First-principles data

Within HSE06+D3(BJ)-ATM, cubic Li8S3O (#221) is found to have a computed band gap E_g of 4.1 eV.
Within r2SCAN+rVV10, Sr substituting for K in KPd2O3 (R-3m) (1 in 8) (remark: doubtful: it includes the strain energy of another functional's geometry) is found to have a substitution energy of -1.9 eV.
trigonal InSc2N3 (#164) was studied in PBE, where its cell parameter a equals 3.240 Å and its c lattice constant equals 15.79 Å.
In(Ga)⁰ in rhombohedral GaIn2LuO6 (#146) (40-atom cell, μ_i = μ_i(pure element)) was studied in PBE, where its formation energy E_f equals 0.7 eV.
Zn(Ga) (site 1 of 5) in monoclinic AlGa5P5As (#6) (1 of 10 replaced) was studied in MACE-MPA-0+D3(BJ) (machine-learned potential), where its substitution energy equals 0.4 eV.
Within PBEsol, a nanosheet of Bi2Br3Cl3 is found to have a computed band gap E_g of 3.1 eV.
Within PBEsol, Sn substituting for Al (next to 1 As and 3 P) in Al2PAs (R3m) (1 in 14) is found to have a substitution energy of 1.8 eV.
A nanosheet of monoclinic Sb4SeSTe4 (#6) (layer number N = 1) was studied in PBE+D3(BJ), where its computed band gap E_g equals 0.8 eV.
Within PBE, B(Si) in cubic HfSiO4 (hafnium silicate) (#216) (1 of 4 replaced) is found to have a M_tot per cell of 1 μB and a maximum local spin moment of 0.221 μB.
Within BLYP, monoclinic Al6SbAs4P (#8) is found to have an average electron effective mass of 0.18 mₑ.
Within PBE, Vac(N)⁰ (site 1 of 2) in phenacite-type germanium nitride (supercell of 28 atoms, under germanium-rich conditions) (remark: doubtful: it includes the strain energy of another functional's geometry) is found to have a formation energy E_f of 2.4 eV.
Within PBEsol, W(Mo) in trigonal MoTaN2 (#164) (1 of 9 replaced) is found to have a cell parameter a of 2.865 Å, a c lattice constant of 5.750 Å, an average of the 6 shortest interatomic distances from the doping site of 2.169 Å and a relative change in volume per atom of 0.064 %.
ilmenite-type magnesium metasilicate was studied in HSE06@PBE, where its computed band gap E_g equals 7.7 eV. In experiments on MgSiO3 (enstatite, Pbca), the band gap is 8.8 eV (300 K, normal-incidence specular reflectance).
alpha-quartz silica (#154) was studied in Tersoff (force field), where its volume equals 14 Å^3/atom. In the lab, SiO2 (P3221) shows a volume of 12.56 Å³/atom (diffraction).
Within MACE-MPA-0 (machine-learned potential), hexagonal CuAu (11-20) (#187) (7.1-Å-thick slab) is found to have a surface energy per unit area of 0.9 J/m2.
Within r2SCAN, Au2InSn (Pmn21) (remark: doubtful: it includes the strain energy of another functional's geometry) is found to have an enthalpy of formation of -0.2 eV/atom.
Within PBE0@PBE, 3C-silicon carbide is found to have a computed band gap E_g of 2.9 eV. Measurements on it find a band gap of 2.4 eV (3C, zincblende, 298 K).
A (110)-oriented surface of cubic AlN (aluminum nitride) (#216) (14.0-Å-thick slab) was studied in PBE, where its computed lowest direct band-gap energy E_dir equals 2.791 eV. In experiments on AlN (F-43m), the smallest direct gap is 5.93 eV (film, spectroscopic ellipsometry).
Within PBEsol, Mn(Mg) in NiAs-type magnesium sulfide (1 of 18 replaced) (remark: doubtful) is found to have a M_tot per cell of 5.002 μB and a maximum local spin moment of 4.262 μB.
orthorhombic Sn2CdPb3Te6 (#65) was studied in r2SCAN, where its N(E) within ~0.4 eV of E_F equals 0.079 states/eV per atom.
A (010)-oriented slab of CdAs (thickness of about 8 Å, with substitution of the outermost As by P) was studied in PBEsol, where its average nearest-neighbour interatomic distance equals 2.453 Å, its distance between the outermost atomic planes equals 5.238 Å and its nearest-neighbor distance between a substituted site and the rest of the film equals 2.358 Å.
monoclinic Ga4In3P5As2 (#8) was studied in PBE, where its enthalpy of formation equals -0.3 eV/atom.
Within r2SCAN+D3(BJ), a nanosheet of monoclinic BiSb5Te9 (#8) (layer number N = 1) is found to have a hole effective mass m_h* harmonically averaged over directions of 0.479 mₑ.
Within PBE, orthorhombic Al2Ba3Si2 (010) (#71) (5.1-Å-thick slab) is found to have a surface energy per unit area of 0.6 J/m2.